According to r²SCAN+rVV10, NaSbTe2 (No. 227) has a static dielectric constant of 91.6.
At the hybrid DFT (HSE06) level, GaNbO4 (No. 12) shows a static dielectric constant of 15.0.
At the hybrid DFT (HSE06) level, double perovskite Y2CoMnO6 shows a static dielectric constant of 17.9. When it is measured, the static permittivity is 13 (polycrystal, 5 K, impedance analyser).
According to DFT (r2SCAN), MgO (No. 194) has a static dielectric constant of 9.9. As measured, MgO (phase not stated) has a static permittivity of 9.65 (298 K, 10^2 to 10^8 Hz).
According to DFT (r2SCAN), Ba2YAgO3Te (P-421m) has a static dielectric constant of 18.2.
At the DFT (r2SCAN) level, ScGaO3 (No. 12) shows a static dielectric constant of 12.4.
According to DFT (r2SCAN), CeHf7O16 (No. 1) has a static dielectric constant of 24.5.
At the r²SCAN, with HSE06's ε∞ level, Gd2MgZrO6 (No. 14) shows a static dielectric constant of 23.3.